DFT results

When WMoSe4 [P-6m2] is calculated with rev-vdW-DF2, the atomic volume is 21 Å3/atom. We ran RPBE on HfZrSi2O8 [Immm] and found that its average electron effective mass is 0.52 mₑ. We ran GW (G₀W₀@PBE) on Mo2SSe2Te [Pm] (-3% uniaxial strain along [010], other dimensions held) and found that its calculated direct gap Eg,dir is 1.330 eV. We ran PET-MAD-S 1.6+D3(BJ) (machine-learned potential) on InAl2F9 [P4/mmm] and found that its atomic volume is 14 Å3/atom. We ran PBE on Ga2AlAs3 [Cm] (ε_[100] = -1%, uniaxial) and found that its longest As–X distance (X = first-shell neighbor) is 2.501 Å and its ⟨ε⊥⟩ is 0.236 %. When Zr2TaNbN4 [P-6m2] (+1.5% biaxial strain in the (11-20) plane, other dimensions held) is calculated with LDA+SOC, the calculated VBM–CBM gap is 0.0 eV. We ran optB88-vdW on BaCdBiF [P4/nmm] and found that its atomic volume is 28 Å3/atom. When Mg3Zn5Se8 [Pm] is calculated with PBEsol, the calculated VBM–CBM gap is 1.6 eV. We ran HSE06 on BiSbSe2I2 [P2_1/m] and found that its calculated direct gap Eg,dir is 1.996 eV. We ran PBE on Sn3GeSi2N8 [Pm] (ε_[001] = -1%, uniaxial) and found that its strain energy per atom is 0.627 meV/atom and its σ (uniaxial, tension positive) is -1.364 GPa. We ran vdW-DF-C09 on α-LiAlO2 [R-3m] (+2.4% uniaxial strain along [1-100]) and found that its strain energy per atom is 5.204 meV/atom and its σ (uniaxial, tension positive) is 8.274 GPa. When TiS2 [P-3m1] (ε_biax = -1.5% in the (0001) plane) is calculated with PBE+D3(BJ), the atomic volume is 18 Å3/atom. Measurements on unstrained TiS2 (P-3m1) find a volume of 19.14 Å³/atom (diffraction). When Sn2GeSi3N8 [Pm] (-3% biaxial strain in the (010) plane, other dimensions held) is calculated with LDA, the average electron effective mass is 0.37 mₑ. We ran MACE-MPA-0+D3(BJ) (machine-learned potential) on ScTiTaO6 [P42nm] (remark: without LO-TO splitting) and found that its highest Γ-point phonon frequency is 828 cm-1. When Nb [Fm-3m] is calculated with SCAN, the DOS within ~0.2 eV of EF is 1.380 states/eV per atom and the avg. Fermi velocity vF is 5.355 10⁵ m/s. When Si3CO8 [C2] (under biaxial strain of +1.5% in the (001) plane, other dimensions fixed) is calculated with MACE-MPA-0 (machine-learned potential), the strain energy per atom is 1.776 meV/atom and the ⟨σ∥⟩ (tension positive) is 1.503 GPa. We ran PBEsol on ErYHgCd [F-43m] and found that its calculated VBM–CBM gap is 0.0 eV. We ran PBE on ZrNiSi2 [Pmn2_1] (ε_[001] = -1.5%, uniaxial) and found that its longest Ni–X distance (X = first-shell neighbor) is 2.589 Å and its ⟨ε⊥⟩ is 0.404 %. We ran vdW-DF-C09 on 1T-TiSe2 [P-3m1] (at 4 GPa) (remark: without LO-TO splitting) and found that its highest Γ-point phonon frequency is 327 cm-1. We ran PBE+U on Tm3GdCo14B6 [P6/mmm] and found that its a is 4.999 Å and its lattice constant c is 12.74 Å. When Zn2SSe [P-4m2] (+0.8% biaxial strain in the (110) plane) is calculated with PBE, the calculated VBM–CBM gap is 1.4 eV. We ran PET-OMat-S+D3(BJ) (machine-learned potential) on HfPtS2Se2 [Pm] and found that its Voigt–Reuss–Hill shear modulus is 23.76 GPa, its VRH Young's modulus is 60.08 GPa and its Hill-averaged Poisson ratio is 0.264. When TaWSe2Te2 [P3m1] is calculated with r²SCAN+D3(BJ), the a is 3.490 Å, the lattice constant c is 13.55 Å, the ρ_calc is 9.039 g/cm³ and the mean NN distance is 2.630 Å. When Al5Sb3As2 [I-4m2] is calculated with optB88-vdW, the calculated direct gap Eg,dir is 0.924 eV. We ran PET-OMAD-S (machine-learned potential) on cubic Cs3Sb [Fm-3m] (under biaxial strain of +2.4% in the (110) plane, other dimensions fixed) and found that its strain energy per atom is 3.219 meV/atom and its ⟨σ∥⟩ (tension positive) is 0.576 GPa. When BaSrSnZrO6 [Pmmm] is calculated with SevenNet-0 (machine-learned potential) (remark: without LO-TO splitting), the highest Γ-point phonon frequency is 742 cm-1. We ran PBE0@PBE on Mg2SnSiAs4 [C2] and found that its calculated direct gap Eg,dir is 2.077 eV. We ran rev-vdW-DF2 on MnPTe3 [C2/m] (ε_biax = -1% in the (001) plane) and found that its longest P–X distance (X = first-shell neighbor) is 2.195 Å and its perpendicular strain ε⊥ along the (001) normal is 0.874 %. We ran r²SCAN on HfRh3 [Pm-3m] (ε_biax = -3.6% in the (001) plane) and found that its DOS within ~0.2 eV of EF is 0.833 states/eV per atom, its avg. Fermi velocity vF is 4.622 10⁵ m/s, its strain energy per atom is 48.59 meV/atom and its ⟨σ∥⟩ (tension positive) is -15.04 GPa. We ran LDA on Sc2Mg [P6_3/mmc] (at the lattice parameters of Sc2Al) and found that its DOS within ~0.2 eV of EF is 1.428 states/eV per atom. We ran PBEsol on Mn2SeTe [C222] (ε_[001] = +1%, uniaxial) and found that its largest on-site spin moment is 3.865 μ_B, its strain energy per atom is 0.157 meV/atom and its σ (uniaxial, tension positive) is 0.196 GPa. When InAl2P3 [P3m1] (ε_biax = -2.4% in the (0001) plane) is calculated with PET-OMAD-S (machine-learned potential), the strain energy per atom is 12.94 meV/atom and the ⟨σ∥⟩ (tension positive) is -4.035 GPa.